Crystal & Space group & System & Theory & Result & measured \\
\hline
WS2 & P63/mmc & +1.5% biaxial strain in the (0001) plane & PBE+D3(BJ) & lattice parameter a 3.201 Å; lattice parameter c 12.08 Å; D$_{calc}$ 7.678 g/cm3; mean nearest-neighbor separation 2.417 Å; smallest first-neighbour distance of sulfur 2.417 Å; longest center-to-vertex distance in the S coordination polyhedron 2.417 Å & unstrained WS2 (2H, P63/mmc): a = 3.154 Å; unstrained WS2 (hexagonal, P63/mmc): density 7.5 g/cm³ (298 K) \\
MgCd2NiO4 & P3m1 & - & LDA & cell volume per atom 13.1 Å^3/atom & - \\
Mo1 Ru2 & P$\bar{3}$m1, trigonal & - & PBE & electronic DOS in a window of about ±0.2 eV centered on the Fermi energy 0.983 states/eV per atom; average electron speed at the Fermi level 3.896 10⁵ m/s & - \\
Ga3 O6 Sc1 & Cm, monoclinic & (001) in-plane biaxial strain of +2.4% & PET-OMat-S (machine-learned potential) & cell volume per atom 11.9 Å^3/atom & - \\
Be1 Cd1 Te3 Zn1 & P3m1, trigonal & - & GLLB-SC & hole effective mass (harmonic mean over directions) 0.292 m_0 & - \\
KEuPd5Zn5 & Cmm2 & - & PET-OMat-S (machine-learned potential) & minimum optical phonon frequency ω$_{min}$ at the Γ point (imaginary modes negative) 47.99 cm^-1 & - \\
Fe1 S1 & F$\bar{4}$3m, cubic & - & PET-OMat-S (machine-learned potential) & relative energy E$_{rel}$ (reference: P63/mmc structure) -57.85 meV per atom & - \\
Al1 Mo1 N2 & P$\bar{3}$m1, trigonal & same cell size and shape as CrMoN$_2$ & PBEsol & mean nearest-neighbor separation 2.039 Å; average Al-site bond length (6 nearest neighbors) 1.991 Å & - \\
C1 Ge1 Li4 O6 & C2, monoclinic & - & PBEsol & effective mass of electrons 1.27 m_0 & - \\
Al2 B3 Ga1 N6 & P3m1, trigonal & - & r2SCAN+rVV10 & electronic DOS in a window of about ±0.4 eV centered on the Fermi energy 0.038 states/eV per atom & - \\
N4 Ti1 Zr3 & R$\bar{3}$m, rhombohedral & - & PBEsol & lattice parameter a 3.165 Å; lattice parameter c 30.95 Å; D$_{calc}$ 7.006 g/cm3; mean nearest-neighbor separation 2.225 Å; smallest first-neighbour distance of zirconium 2.256 Å; longest center-to-vertex distance in the Zr coordination polyhedron 2.265 Å & - \\
wurtzite AlN & P63mc & -2.4% biaxial strain in the (10-10) plane & WC & hole effective mass (harmonic mean over directions) 0.655 m_0 & - \\
Hf1 O10 Ti2 Zr2 & R$\bar{3}$m, rhombohedral & - & PBE & effective mass of electrons 1.53 m_0 & - \\
La1 S3 Y1 & P3m1, trigonal & +1% strain along [11$\bar{2}$0], no Poisson relaxation & PBEsol & calculated E$_{gap}$ 2.02 eV & unstrained La1 S3 Y1 (P21/m): band gap 2.0 eV (at an unstated temperature) \\
VWO5 & I4mm & at 7.5 GPa & PBEsol & cell volume per atom 15.6 Å^3/atom & - \\
Ba2 Fe1 O6 Ta1 & P4/mmm, tetragonal & under an applied pressure of 12 GPa & PBEsol & cell volume per atom 12.1 Å^3/atom & - \\